Simulation summary

According to r2SCAN meta-GGA, CoSnGe in F-43m has a density of 8.130 g/cc, a mean NN distance of 2.551 Å, an average nearest-neighbor distance around Sn (CN = 4) of 2.551 Å and an average nearest-neighbor distance around Ge (CN = 4) of 2.551 Å.
At the r2SCAN meta-GGA level, Rh10ZnCd in I4/mmm shows a density of 11.83 g/cc, a mean NN distance of 2.672 Å, an a of 3.842 Å, a cell parameter along the c axis of 22.95 Å, an average nearest-neighbor distance around Zn (CN = 12) of 2.759 Å and an average nearest-neighbor distance around Cd (CN = 12) of 2.759 Å.
According to r2SCAN meta-GGA, cubic GaPtHfLi in F-43m has a density of 12.19 g/cc, a mean NN distance of 2.711 Å, an a of 6.260 Å and an average distance from the Ga site to its 8 nearest neighbors of 2.711 Å.
At the r2SCAN meta-GGA level, kesterite SnZnAgCuS4 shows a density of 4.712 g/cc, a mean NN distance of 2.349 Å, an a of 5.504 Å, a cell parameter along the c axis of 11.26 Å, an average nearest-neighbor distance around Cu (CN = 4) of 2.294 Å and an average nearest-neighbor distance around Ag (CN = 4) of 2.523 Å.
According to r2SCAN meta-GGA, W5Cu in P4/mmm has a density of 17.86 g/cc, a mean NN distance of 2.690 Å, an a of 3.205 Å, a cell parameter along the c axis of 8.895 Å and an average distance from the W site to its 14 nearest neighbors of 2.897 Å.
At the HSE06 hybrid DFT level, TlCdRhBr6 in P312 shows a density of 4.948 g/cc, a mean NN distance of 2.618 Å, an a of 6.890 Å, a cell parameter along the c axis of 7.338 Å and an average distance from the Br site to its 2 nearest neighbors of 2.636 Å.
According to DFT (PBEsol), tetragonal Zn3LaGe in I4mm has a density of 7.238 g/cc, a mean NN distance of 2.618 Å, an a of 4.187 Å, a cell parameter along the c axis of 10.67 Å and an average distance from the Zn site to its 5 nearest neighbors of 2.577 Å.
At the HSE06 hybrid DFT level, trigonal NbMnLaO6 in P312 shows a density of 5.420 g/cc, a mean NN distance of 1.963 Å, an a of 5.109 Å, a cell parameter along the c axis of 5.189 Å and an average distance from the Nb site to its 6 nearest neighbors of 1.972 Å.
At the r2SCAN meta-GGA level, rhombohedral InAuO2 in R-3m shows a density of 9.676 g/cc, a mean NN distance of 2.083 Å, an a of 3.319 Å, a cell parameter along the c axis of 18.55 Å and an average distance from the In site to its 6 nearest neighbors of 2.181 Å.
At the r2SCAN meta-GGA level, rhombohedral Ta3Ti2 in R-3m shows a density of 12.03 g/cc, a mean NN distance of 2.812 Å, an a of 4.621 Å, a cell parameter along the c axis of 14.30 Å and an average distance from the Ta site to its 8 nearest neighbors of 2.841 Å.
According to r2SCAN meta-GGA, cubic GaAgZnCa in F-43m has a density of 6.096 g/cc, a mean NN distance of 2.925 Å, an a of 6.756 Å and an average distance from the Zn site to its 8 nearest neighbors of 2.925 Å.
At the r2SCAN meta-GGA level, monoclinic NaSiH in P2_1/m shows a density of 1.715 g/cc, a mean NN distance of 1.815 Å, an a of 4.686 Å, a lattice parameter b of 3.856 Å, a cell parameter along the c axis of 6.038 Å and a conventional unit-cell parameter β of 112.4 degrees.
According to r2SCAN meta-GGA, tetragonal ZnMgSe2 in P-4m2 (superlattice with a 3 + 3 repeat) has a density of 4.213 g/cc, a mean NN distance of 2.505 Å, an a of 4.091 Å, a cell parameter along the c axis of 17.49 Å, an average nearest-neighbor distance around Zn (CN = 4) of 2.470 Å and an average nearest-neighbor distance around Mg (CN = 4) of 2.555 Å.
According to r2SCAN meta-GGA, cubic IrTaSi in F-43m (-0.75% (001) biaxial strain) has a density of 12.92 g/cc, a mean NN distance of 2.559 Å, a min. Ta–1NN distance of 2.559 Å, a longest Ta–neighbour distance in the first coordination sphere of 2.559 Å and an out-of-plane strain normal to (001) of 0.866 %.
According to r2SCAN meta-GGA, monoclinic Zn8S6TeSe in Pm has a density of 4.564 g/cc, a mean NN distance of 2.360 Å, an a of 6.390 Å, a lattice parameter b of 7.788 Å, a cell parameter along the c axis of 6.739 Å and a conventional unit-cell parameter β of 90.03 degrees.
At the r2SCAN meta-GGA level, SC16 GaAs in Pa-3 (+2% uniaxial deformation along [001]) shows a density of 5.628 g/cc, a mean NN distance of 2.418 Å, a min. As–1NN distance of 2.418 Å, a longest As–neighbour distance in the first coordination sphere of 2.534 Å and an average Poisson strain of -0.393 %. When unstrained GaAs (zincblende, F-43m) is measured, the density is 5.32 g/cm³ (300 K).
At the r2SCAN meta-GGA level, B2 AgLa shows a density of 7.375 g/cc, a mean NN distance of 3.305 Å, an a of 3.816 Å and an average distance from the Ag site to its 8 nearest neighbors of 3.305 Å. In the lab, it shows a = 3.814 Å (CsCl type, polycrystal, 298 K, X-ray diffraction).
According to r2SCAN meta-GGA, cubic MgCa3Se4 in Pm-3m has a density of 3.829 g/cc, a mean NN distance of 2.922 Å, an a of 5.845 Å, an average nearest-neighbor distance around Mg (CN = 6) of 2.922 Å and an average nearest-neighbor distance around Ca (CN = 6) of 2.922 Å.
At the r2SCAN meta-GGA level, cubic AlYLaAg in F-43m shows a density of 5.726 g/cc, a mean NN distance of 3.245 Å, an a of 7.493 Å and an average distance from the Ag site to its 8 nearest neighbors of 3.245 Å.
According to r2SCAN meta-GGA, HgCd3S3Se in R3m has a density of 5.610 g/cc, a mean NN distance of 2.559 Å, an a of 4.212 Å, a cell parameter along the c axis of 41.22 Å and an average distance from the Cd site to its 4 nearest neighbors of 2.573 Å.
At the r2SCAN meta-GGA level, tetragonal Nb3ZrC4 in I4/mmm shows a density of 7.447 g/cc, a mean NN distance of 2.259 Å, an a of 4.536 Å, a cell parameter along the c axis of 9.062 Å and an average distance from the Nb site to its 6 nearest neighbors of 2.265 Å.
At the r2SCAN meta-GGA level, AlSnO3 in P-31m shows a density of 4.659 g/cc, a mean NN distance of 1.912 Å, an a of 4.969 Å, a cell parameter along the c axis of 6.459 Å and an average distance from the Sn site to its 3 nearest neighbors of 1.973 Å.
At the r2SCAN meta-GGA level, trigonal CsGeP in P3m1 shows a density of 4.498 g/cc, a mean NN distance of 2.817 Å, an a of 3.874 Å, a cell parameter along the c axis of 6.717 Å and an average distance from the Cs site to its 6 nearest neighbors of 3.593 Å.
At the r2SCAN meta-GGA level, orthorhombic Ag2W2NbTa3 in Pmm2 shows a density of 14.62 g/cc, a mean NN distance of 2.788 Å, an a of 3.286 Å, a lattice parameter b of 6.578 Å, a cell parameter along the c axis of 6.408 Å and an average distance from the Ag site to its 8 nearest neighbors of 2.889 Å.
At the r2SCAN meta-GGA level, rhombohedral TlYS2 in R-3m shows a density of 5.656 g/cc, a mean NN distance of 2.878 Å, an a of 4.019 Å, a cell parameter along the c axis of 22.50 Å and an average distance from the S site to its 3 nearest neighbors of 2.756 Å. As measured, TlYS2 (R-3m) has a = 4.04, c = 22.47 Å (alpha-NaFeO2 type).
At the r2SCAN meta-GGA level, tetragonal InLa3O in P4/mmm shows a density of 6.976 g/cc, a mean NN distance of 2.720 Å, an a of 3.683 Å, a cell parameter along the c axis of 9.609 Å and an average distance from the In site to its 8 nearest neighbors of 3.473 Å.
According to r2SCAN meta-GGA, TiSi in P63/mmc has a density of 4.249 g/cc, a mean NN distance of 2.655 Å, an a of 2.876 Å, a cell parameter along the c axis of 8.287 Å and an average distance from the Si site to its 6 nearest neighbors of 2.655 Å. As measured, TiSi (orthorhombic, Pnma) has a density of 4.32 g/cm³ (theoretical density).
According to r2SCAN meta-GGA, tetragonal AuGeP2 in I-42d has a density of 6.644 g/cc, a mean NN distance of 2.367 Å, an a of 5.566 Å, a cell parameter along the c axis of 10.70 Å and an average distance from the Au site to its 4 nearest neighbors of 2.406 Å.
At the r2SCAN meta-GGA level, monoclinic GaNb10Ge in C2/m shows a density of 8.488 g/cc, a mean NN distance of 2.799 Å, an a of 8.876 Å, a lattice parameter b of 6.899 Å, a cell parameter along the c axis of 7.201 Å and a conventional unit-cell parameter β of 108.1 degrees.
According to r2SCAN meta-GGA, cubic AlMg3 in Fm-3m has a density of 2.025 g/cc, a mean NN distance of 2.985 Å, an a of 6.894 Å and an average distance from the Mg site to its 8 nearest neighbors of 2.985 Å.
At the r2SCAN meta-GGA level, orthorhombic Ga2MgSiN4 in Pmm2 shows a density of 4.654 g/cc, a mean NN distance of 1.824 Å, an a of 3.117 Å, a lattice parameter b of 6.439 Å, a cell parameter along the c axis of 4.407 Å and an average distance from the Si site to its 4 nearest neighbors of 1.784 Å.
At the DFT (PBEsol) level, orthorhombic PdBaAs2 in Cmcm shows a density of 7.186 g/cc, a mean NN distance of 2.734 Å, an a of 4.659 Å, a lattice parameter b of 17.17 Å, a cell parameter along the c axis of 4.547 Å and a mean distance between the As site and its first-shell neighbors of 2.572 Å. In experiments on it, a = 4.678, b = 17.33, c = 4.574 Å (X-ray diffraction, on the paper's own axes).